DFT results

tetragonal Co5Ti3 (space group P4/mmm, #123); EAM (force field) (remark: without LO-TO splitting); highest optical phonon frequency at Γ: 290 cm⁻¹
tetragonal GeSc2Te4 (space group I-4, #82); PET-MAD-S 1.6 (machine-learned potential); volume: 37.6 Å3/atom
trigonal CGe14Si (space group P3m1, #156); GGA-PBEsol; volume: 21.4 Å3/atom
tetragonal Be2GeSb4Sn (space group I-4, #82); TASK; calculated electronic band gap: 0.54 eV
tetragonal IrTe3Y4 (space group I4/mmm, #139); OFR2; N(E) within ~0.4 eV of E_F: 0.746 states/eV per atom
α-Sc; SCAN; volume: 24.9 Å3/atom [experimental value: volume = 24.97 Å³/atom (diffraction)]
Pt4Pd5 (space group I4/mmm); mTASK; N(E) within ~0.2 eV of E_F: 1.284 states/eV per atom
rhombohedral NaNdO2 (space group R-3m, #166); PBEsol+SOC; net magnetic moment μ: 0.74 μ_B/atom